Simulation summary

Task: estimate the HSE06 result for CuGeP2 (space group I-42d).
Answer: volume 19 A^3/atom

Task: estimate the PBEsol result for Ga2AlB2P5 (space group Cm, No. 8) (remark: without LO-TO splitting).
Answer: highest optical phonon frequency at Γ 685 1/cm

Q: What does optB88-vdW give for ZrHfN2 (space group Pmmn) (remark: doubtful: it includes the strain energy of another functional's geometry)?
A: The heat of formation is -2.2 eV/atom.

Q: What does r2SCAN give for Ca2Fe2OS2F2 (space group I4/mmm, No. 139)?
A: The highest spin moment of any atom is 3.402 Bohr magnetons.

Task: estimate the MACE-MPA-0 (machine-learned potential) result for intermetallic Ca4Cu (space group Pm-3m, No. 221).
Answer: lowest ω_opt(Γ) (< 0 if imaginary) 52.17 1/cm

Q: What does GFN1-xTB (tight binding) give for Pb4CdTeSe4 (space group I4/m, No. 87) (remark: doubtful: the cell and its end members may not have kept one structure)?
A: The mixing energy relative to Pb4CdTe5 and Pb4CdSe5 in the I4/m structure is 3.856 meV per atom.

Task: estimate the PBEsol result for AlBiO3 (aluminum bismuth oxide) (space group C2/m, No. 12) (+1% biaxial strain parallel to (001)).
Answer: lowest ω_opt(Γ) (< 0 if imaginary) 68.79 1/cm

Task: estimate the r2SCAN result for K3RbAg2Sb2 (potassium rubidium silver antimonide) (space group Pm, No. 6).
Answer: harmonic average of the effective mass of holes over crystal directions 1.683 mₑ, frequency of the highest optical mode at Γ in the computed cell 190.0 1/cm and mixing energy relative to Rb2AgSb and K2AgSb in the Cmcm structure 2.953 meV per atom

Task: estimate the MACE-MPA-0 (machine-learned potential) result for LaY3Rh4 (space group Cm).
Answer: bulk modulus B 88 GPa

Q: What does PET-OMAD-S (machine-learned potential) give for muriate of potash (remark: without LO-TO splitting)?
A: The highest optical phonon frequency at Γ is 135 1/cm.
Experimentally, it has a highest zone-centre phonon of 145.4 cm⁻¹.

Task: estimate the PET-OMat-S (machine-learned potential) result for ZrTiZnN (space group P2/m).
Answer: bulk modulus B 118 GPa

Q: What does HSE03+SOC give for intermetallic YCuInGa4 (space group P4/mmm, No. 123) (remark: doubtful: differences from other cells or methods may come from unequal k-meshes, smearings or other settings)?
A: The density of states N(E) averaged over approximately EF ± 0.2 eV is 0.342 states/eV per atom.

Task: estimate the r2SCAN result for MgIn2SeS3 (space group P1).
Answer: cell length a 5.691 Å, lattice constant b 5.740 Å, cell length c 6.895 Å, density ρ 3.859 g/cm³, average distance from each atom to its closest neighbor 2.482 Å and distance from sulfur to the closest atom in its first coordination shell 2.456 Å

Q: What does r2SCAN give for Ga2SeTeS (space group Cc)?
A: The density ρ is 4.753 g/cm³, the average distance from each atom to its closest neighbor is 2.403 Å, the cell length a is 6.985 Å, the lattice constant b is 11.71 Å, the cell length c is 6.948 Å and the lattice angle β of the conventional cell is 111.6 degrees.

Q: What does HSE06 give for LaNbO4 (space group I41/a)?
A: The volume is 14 A^3/atom.
Experimentally, LaNbO4 (C2/c) has a volume of 13.95 Å³/atom (diffraction).

Q: What does LDA give for IrSnTe4 (space group C2/m) (+1.5% uniaxial strain along [001])?
A: The volume is 27 A^3/atom.